ordered W0.5Mo1.5O3 in R3, temperature: 300; Boltzmann equation in r2SCAN+U; average phonon linewidth-to-frequency ratio at 300 K from the Boltzmann transport equation with r2SCAN+U: 1.00 %; off-diagonal share of the phonon thermal conductivity at 300 K in an r2SCAN+U BTE calculation: 1.10 %
Li7MgCu4Si4 in P-43m; r²SCAN; total magnetic moment per atom: 0.0 μ_B/atom
RhIrSb6 in C2/m; HSE; calculated E_g^dir: 0.17 eV; calculated E_g^SOC: 0.17 eV
In5Ta5O4(CN2)F20 in Cm; HSE06, of the electrons alone, at long wavelengths; linear birefringence: 0.284; optical refractive index: 1.625
Dy3PbB in Pm-3m, (100) face; GGA-PBEsol; E_surf: 1.2 J m-2
ScAlTeO6 in P321, (01-11) face; r²SCAN (remark: may be polar); E_surf: 1.4 J m-2
ScSbTe3 in Pnma; a model fitted to full electron-phonon transport (PBEsol, on bands fitted to HSE06's, with spin-orbit coupling) (remark: not converged); optimal orientation-averaged p-type S²σ from a model fitted to full e-ph matrix elements: 6.7 μW/(cm K²)
Th2InN in P4/nmm, spin-orbit: if heavy; Eliashberg theory (on r2SCAN's linear response, with PBEsol's spin-orbit correction); r2SCAN superconducting coherence length in the clean limit, including any spin-orbit correction: 2495 nm; r2SCAN λ⟨ω²⟩ with spin-orbit correction where applied: 212 meV²
ThSn2O6 in Pca21, wavelength: 248, thickness: 2000, diameter: 80, bias: 5, gap: HSE06, bands: semilocal; AMSET (on r2SCAN's bands); electron mobility (μ_e) in the PD: 92.7 cm2/V·s; μ_p in the photodiode: 2.9 cm2/V·s
HfO2 in Pca21; HSE; calculated E_g^dir: 6.33 eV; calculated E_g^SOC: 6.05 eV; vs expt.: HfO2 (amorphous): band gap = 5.7 eV (electron energy loss spectroscopy); HfO2 (monoclinic, P21/c): smallest direct gap = 5.61 eV (powder, 300 K, diffuse reflectance)
RbNaAl2Bi2Sb6 in Pmn21; r2SCAN+rVV10; shear elastic modulus: 16 GPa; E: 39 GPa
Zn2TiGeN4 in I-4; r²SCAN; volume: 12 Å³/atom
potassium ditelluride (K2Te2) in Pbam; r2SCAN+rVV10 with independent particles and HSE06's gap, at long wavelengths; Δn(ω→0) in the IPA: 0.925; long-wavelength refractive index (IPA): 2.56
NiGa in P6/mmm, spin-orbit: if heavy; phonons alone in r2SCAN, at 300 K; r2SCAN electron-phonon resistivity at 300 K, SOC-corrected where applicable: 6.97 μΩ·cm; electron MFP at 300 K (r²SCAN, incl. SOC correction if any): 17.1 nm
Ba2PbTiO6 in Fm-3m, start: r²SCAN, carriers: electrons; G0W0@r2SCAN, with spin-orbit coupling where it matters, at 300 K; m*_DOS (electrons, G0W0): 0.80 m_e
NaIn5Te6 in P-3m1; r2SCAN+rVV10; total magnetic moment per atom: 0.0 μ_B/atom
TiOS in P2_13; HSE; calculated E_g: 2.4 eV
Sc7Zn3B12 in Pmmm; r²SCAN; volume: 11 Å³/atom
Na4NiO3 in C2/m; r2SCAN+U; maximum local magnetic moment: 1.63 μ_B; μ_0M_s: 0.00 T; lowest energy among non-FM spin configurations, referenced to FM: -4 meV per magnetic atom
yttrium monocarbide (YC) in I4_1/amd; r²SCAN; theoretical density: 4.22 g/cm^3; cohesive energy per atom: 6.24 eV/atom; total DOS at the Fermi energy: 0.262 per eV per atom
Cs4Zn7Ga3Sb13 in R3c; r²SCAN; bulk elastic modulus: 41 GPa
ZrWRe2N6 in Amm2; HSE; calculated E_g^dir: 0.44 eV
Mg4VO5 in I4/m, (310) surface; r2SCAN+U; E_surf: 1.1 J m-2
GeNb2Te4 in P2_1/c; HSE; calculated E_g^dir: 0.48 eV